We ran r2SCAN+rVV10 on ZnSc2GeO6 [I4/m] (on the lattice of ZnGa2GeO6) and found that its m_h* (harmonic average over directions) is 1.129 m0.
We ran r²SCAN on Pt3IrSi4 [Cm] (-1.5% uniaxial strain along [001], other dimensions held) and found that its DOS within ~0.4 eV of E_F is 0.207 states/eV per atom, its E(ε) − E(0) is 3.675 meV/atom and its uniaxial stress σ (positive in tension) is -5.388 GPa.
When TiCu [P-6m2] (-1.6% biaxial strain in the (0001) plane) is calculated with LDA, the calculated E_g is 0.00 eV.
When ZrSiO4 (zirconium silicate) [C2] is calculated with PBEsol, the theoretical density is 2.173 g cm⁻³, the mean nearest-neighbor separation is 1.708 Å and the interaxial angle β in the conventional cell is 90.00 deg. Measurements on ZrSiO4 (zircon, I41/amd) find a density of 4.6 g/cm³ (298 K).
We ran PBEsol on MoP (molybdenum phosphide) [P6_3/mmc] (-1.5% biaxial strain in the (10-10) plane) and found that its cell length c is 12.55 Å, its theoretical density is 7.575 g cm⁻³, its mean nearest-neighbor separation is 2.417 Å, its minimum first-shell coordination distance d_min of Mo is 2.412 Å, its longest Mo–neighbour distance in the first coordination sphere is 2.437 Å and its strain perpendicular to the (10-10) plane is 1.324 %. Experiment gives unstrained MoP (P-6m2) a density of 7.34 g/cm³.
We ran PET-OMat-S (machine-learned potential) on MgGeN2 (magnesium germanium nitride) [R-3m] and found that its elastic stiffness coefficient c44 is 116.2 GPa, its polycrystalline Poisson's ratio ν (Hill average) is 0.203, its longitudinal sound velocity v_l (polycrystalline) is 8.383 km/s, its speed of sound (shear waves, polycrystal) is 5.116 km/s and its Debye temperature from elastic wave velocities is 788.6 K.
We ran PBE+rVV10L on Ta3TiB4 [Pm-3m] and found that its DOS within ~0.2 eV of E_F is 0.234 states/eV per atom.
When MgSn2O3 [P3m1] is calculated with RPBE, the calculated min. direct gap is 0.534 eV.
When CdPbBi2 [P-4m2] is calculated with PET-MAD-S 1.6 (machine-learned potential) (remark: doubtful: it relaxed to a cell whose proportions differ from the given one's by over 8%), the elastic stiffness coefficient c44 is 16.14 GPa and the polycrystalline Poisson's ratio ν (Hill average) is 0.397.
We ran PBE on NbMo [Pm-3m] (remark: without LO-TO splitting) and found that its top zone-centre optical mode is 249 cm-1.
We ran PBEsol on GeSc2Se2Te2 [I-4m2] (-1.6% biaxial strain in the (001) plane) and found that its E(ε) − E(0) is 7.636 meV/atom and its average of the two in-plane principal stresses (tension taken as positive) is -2.890 GPa.
We ran PBE on CuAuSn8 [C222] (remark: doubtful) and found that its DOS within ~0.2 eV of E_F is 0.457 states/eV per atom.
When Al8P3As2Sb3 [P3m1] is calculated with PBE, the theoretical density is 3.444 g cm⁻³, the mean nearest-neighbor separation is 2.482 Å, the cell parameter a is 4.112 Å, the cell length c is 27.14 Å and the mean distance between the aluminum site and the 4 closest atoms is 2.530 Å.
When YGaAlN3 [Imm2] is calculated with RPBE, the electron effective mass is 0.17 m0.
We ran PBE on Ga2SiO5 [Pnnm] (+1% biaxial strain in the (010) plane) and found that its mean atomic volume is 12.3 Å³ per atom.
We ran r²SCAN on Ba2FeNbO6 (barium iron niobate) [Fm-3m] (remark: doubtful) and found that its electron effective mass is 0.73 m0.
When a sheet of Mo2SSe3 is calculated with LDA (remark: doubtful), the CBM depth below vacuum is 4.10 eV.
We ran SCAN on CsBiMo2O8 (cesium bismuth molybdate) [P-3m1] and found that its mean atomic volume is 21.8 Å³ per atom.
When BeS [Fm-3m] is calculated with PBEsol, the mean atomic volume is 12.1 Å³ per atom.
When ZrSi4C5 [I-4] is calculated with GFN1-xTB (tight binding), the lowest zone-centre optic mode frequency (negative when imaginary) is 162.4 cm-1.
We ran r²SCAN on LaPd2Ga3 [P6/mmm] (+2.4% biaxial strain in the (10-10) plane, other dimensions held) and found that its mean nearest-neighbor separation is 2.782 Å, its minimum first-shell coordination distance d_min of Pd is 2.704 Å and its longest Pd–neighbour distance in the first coordination sphere is 2.722 Å.
We ran PET-MAD-S 1.6+D3(BJ) (machine-learned potential) on trigonal selenium (+2% biaxial strain in the (0001) plane) (remark: doubtful: it relaxed to a cell whose proportions differ from the given one's by over 8%) and found that its mean atomic volume is 28.6 Å³ per atom. In the lab, unstrained Se (P3221) shows a volume of 27.10 Å³/atom (diffraction).
We ran PBE on GaAlN2 [Pmn2_1] (-0.8% biaxial strain in the (001) plane) and found that its cell parameter a is 3.146 Å, its b-axis length is 5.451 Å, its cell length c is 5.156 Å, its theoretical density is 4.684 g cm⁻³, its mean nearest-neighbor separation is 1.905 Å and its minimum first-shell coordination distance d_min of Ga is 1.945 Å.
When In3Al2P5 [R3m] is calculated with r²SCAN, the m_h* (harmonic average over directions) is 0.272 m0.